Calculated properties

PbSeO3 [P21/m] / PBE0@PBE / calculated direct band gap 4.678 eV [expt.: band gap 3.17 eV]
rhombohedral W3MoO12 [R-3, #148], (11-20) in-plane biaxial strain of +1% / DFT (PBE) / E(ε) − E(0) 3.286 meV/atom / average in-plane stress (σ_xx + σ_yy)/2 (tensile > 0) 4.018 GPa
trigonal ScBN2 [P3m1, #156] / DFT (PBE) / hole effective mass (harmonic mean over directions) 1.124 m_e
tetragonal ScPtSn2 [P4/mmm, #123] / WC / density of states N(E) averaged over approximately E_F ± 0.2 eV 0.486 states/eV per atom
orthorhombic CaAu2ZrSe4 [Imm2, #44], fixed PbAu2ZrSe4 cell / DFT-LDA / density of states N(E) averaged over approximately E_F ± 0.2 eV 0.157 states/eV per atom
PbSn3O4 [Cm], at 1 GPa / rev-vdW-DF2 / calculated energy band gap 1.28 eV
rhombohedral Co3Ni2Si10 [R-3m, #166], -2% uniaxial deformation along [1-100] / DFT-LDA / density of states N(E) averaged over approximately E_F ± 0.4 eV 0.239 states/eV per atom
orthorhombic Pb2CdAs2 [Cmc21, #36], [100]–[001] shear strain: +4.5% / rev-vdW-DF2 / hole effective mass (harmonic mean over directions) 0.187 m_e
cubic Al4Sb3P [P-43m, #215], ε_biax = -3% in the (001) plane, all other strains zero / DFT (PBEsol) (remark: doubtful) / E(ε) − E(0) 22.05 meV/atom
orthorhombic Ba2Sn [Pnma, #62], +4.5% uniaxial deformation along [001] / hybrid DFT (HSE06) / calculated direct band gap 0.396 eV
orthorhombic PtNiGe2 [Pmc21, #26], (001) in-plane biaxial strain of +1.2% / DFT (PBE) / density of states N(E) averaged over approximately E_F ± 0.2 eV 0.336 states/eV per atom / E(ε) − E(0) 2.138 meV/atom / average in-plane stress (σ_xx + σ_yy)/2 (tensile > 0) 1.934 GPa
α-LiAlO2 [R-3m, #166], ε_biax = +1% in the (11-20) plane, all other strains zero / DFT-LDA / calculated direct band gap 6.697 eV
4H-ZnS, initial symmetry P63mc / DFT (r2SCAN) / V/N 19.5 Å³ per atom [expt.: volume 19.81 Å³/atom (4-layer polytype, diffraction)]
MoRuN2 [P3m1], at 5 GPa / PET-OMAD-S (machine-learned potential) / V/N 9.7 Å³ per atom
rhombohedral Sb2STe2 [R3m, #160], at p = 3 GPa / PET-OMat-S+D3(BJ) (machine-learned potential) / V/N 27.1 Å³ per atom
orthorhombic TaCoCu [Imma, #74] / EAM (force field) (remark: without LO-TO splitting) / highest-frequency Γ mode without LO–TO splitting 405 cm^-1
orthorhombic Ag4In [Ccce, #68] / MACE-MPA-0 (machine-learned potential) / V/N 21.3 Å³ per atom
orthorhombic OsSeTe [Pmn21, #31] / DFT (PBE) / average electron effective mass 0.43 m_e
tetragonal Ag2GaAlS4 [I-4, #82] / HSE06@PBE / calculated direct band gap 2.525 eV
monoclinic Ni4GeSi3 [P21, #4], ε_biax = -4.5% in the (001) plane, all other strains zero / CHGNet 0.3.0 (machine-learned potential) / E(ε) − E(0) 53.47 meV/atom / average in-plane stress (σ_xx + σ_yy)/2 (tensile > 0) -17.75 GPa
Hf4SSe7 [Cm] / DFT (PBE) (remark: doubtful: the gap is so narrow that the bands may be inverted) / hole effective mass (harmonic mean over directions) 0.284 m_e
Pb2SSe, sheet / PBE0@PBE (remark: doubtful) / E_vac − E_VBM 4.91 eV
simple cubic Sb / PET-OMat-S (machine-learned potential) / polycrystalline P-wave velocity 3.349 km s⁻¹ / polycrystalline transverse sound velocity 2.039 km s⁻¹ / θ_D from elastic constants 216.8 K [expt.: Sb (rhombohedral, R-3m): longitudinal speed of sound 3.14 km/s (293 K), Debye temperature 211 K; Sb (α-As type, R-3m): transverse speed of sound 1800 m/s, or 1.8 km/s]
MgZn3S3Te [P3m1], +3% uniaxial strain along [11-20], other dimensions held / DFT (PBEsol) / nearest-neighbor distance averaged over all atoms 2.390 Å / shortest Zn–X distance (X in the first shell) 2.319 Å / longest Zn–X distance (X = first-shell neighbor) 2.641 Å
Tl2Ga2SSe3, sheet / DFT (PBE) / calculated direct band gap 0.990 eV
tetragonal NaAgSe [P4/nmm, #129], (001) in-plane biaxial strain of -1.5% / DFT (PBE) / E(ε) − E(0) 1.831 meV/atom / average in-plane stress (σ_xx + σ_yy)/2 (tensile > 0) -0.883 GPa
hexagonal ReNiP [P-62m, #189], fixed MnNiP cell / DFT (PBEsol) / calculated energy band gap 0.00 eV
hexagonal CoCu [P63/mmc, #194] / MEAM (force field) / V/N 11.6 Å³ per atom
Al2PAs [Pmn21], +1.6% biaxial strain in the (001) plane, other dimensions held / PET-OMAD-S (machine-learned potential) / E(ε) − E(0) 6.112 meV/atom / average in-plane stress (σ_xx + σ_yy)/2 (tensile > 0) 2.746 GPa
trigonal SnReSe4 [P-3m1, #164], at p = 1 GPa / rev-vdW-DF2 / V/N 22.7 Å³ per atom
tetragonal Fe6PtNi [P4/mmm, #123] / MACE-MPA-0 (machine-learned potential) / V/N 12.5 Å³ per atom
hexagonal LaIr3Pb2 [P6/mmm, #191] / r2SCAN+rVV10 / formation energy -0.05 eV atom⁻¹